First-principles data

Compound & Symmetry & System & Theory & V/N [Å^3/atom] & expt. \\
\hline
LaRh$_{2}$AsP & I4mm, no. 107 & - & SCAN & 18.3 & - \\
Bi1 La1 O6 Sc2 & #146 & - & CAM-B3LYP+SOC & 13.7 & - \\
Rh$_{5}$Cu & P4/mmm, no. 123 & P = 4 GPa & r2SCAN meta-GGA & 13.2 & - \\
W2Mo4Co3Ru & Amm2 & - & HSE06 hybrid DFT & 14.2 & - \\
SnPtS2Se2 & P3m1 & - & r2SCAN+rVV10 & 22.5 & - \\
Hf$_{2}$Si & I4/mcm, no. 140 & - & HSEsol & 18.3 & - \\
MgHg$_{2}$S$_{3}$ & Cmc2$_{1}$, no. 36 & - & r2SCAN meta-GGA & 24.8 & - \\
InGaN$_{2}$ & I$\bar{4}$2d, no. 122 & (001) biaxial strain, ε = +0.5% & CHGNet 0.3.0 (machine-learned potential) & 13.7 & - \\
V$_{4}$W & R$\bar{3}$m, no. 166 & - & optB88-vdW & 13.8 & - \\
V$_{6}$PtMg & Pm$\bar{3}$, no. 200 & - & GGA-PBEsol & 13.7 & - \\
Y$_{2}$TeSe & R3m, no. 160 & under uniaxial strain of +1.5% in the [11$\bar{2}$0] direction & BEEF-vdW & 27.0 & - \\
CoInSi & P2$_{1}$/m, no. 11 & (010) biaxial strain, ε = +2% & r2SCAN meta-GGA & 15.7 & - \\
AlB$_{2}$P$_{2}$As & Imm2, no. 44 & - & GGA-PBEsol & 14.9 & - \\
TaPt6Si4 & P-6m2 & - & HSE06 hybrid DFT & 14.9 & - \\
Rb4HCl2Br & P2/m & - & HSE06 hybrid DFT & 36.7 & - \\
Ag$_{10}$PtAu & Fmmm, no. 69 & - & r2SCAN+rVV10 & 16.7 & - \\
VSnO2 & R-3m & - & HISS & 13.5 & - \\
HfPtSi & Pnma, no. 62 & - & GGA-PBEsol & 15.7 & volume 15.91 Å³/atom (diffraction) \\
KAsS$_{2}$ & P$\bar{3}$m1, no. 164 & - & SCAN & 22.9 & - \\
BaCd2AgZn & I4mm & - & AM05 & 24.8 & - \\
Ta3AuZn2 & P4/mmm & - & GGA-PBEsol & 15.9 & - \\
Heusler TiRu$_{2}$Ga & - & - & r2SCAN meta-GGA & 13.9 & - \\
HgZn3STe3 & P3m1 & +2.4% biaxial strain in the (10-10) plane & PBEsol+U & 27.4 & - \\
In$_{4}$SbBi$_{3}$ & P$\bar{4}$3m, no. 215 & - & PET-OMAD-S (machine-learned potential) & 37.1 & - \\
WCr$_{2}$ & Fmmm, no. 69 & - & HSEsol+SOC & 12.6 & - \\
CPb$_{3}$ & P3m1, no. 156 & - & WC & 26.8 & - \\
CaB$_{2}$HfO$_{6}$ & R$\bar{3}$c, no. 167 & - & r2SCAN meta-GGA & 11.3 & - \\
Sc2TeSe3 & P1 & - & r2SCAN+SOC & 26.2 & - \\
Ge & P4$_{3}$2$_{1}$2, no. 96 & (001) biaxial strain, ε = -1.5% & DFT-LDA & 19.6 & unstrained Ge (P43212): volume 20.45 Å³/atom (diffraction) \\
Zn$_{3}$CoN & P4/mmm, no. 123 & under uniaxial strain of +2% in the [001] direction & GGA-PBEsol & 12.3 & - \\
Zn$_{2}$SnGeP$_{4}$ & I$\bar{4}$, no. 82 & - & r2SCAN meta-GGA & 21.2 & - \\
In$_{4}$NPAs$_{2}$ & P3m1, no. 156 & (10$\bar{1}$0) biaxial strain, ε = +3% & GFN1-xTB (tight binding) & 25.3 & - \\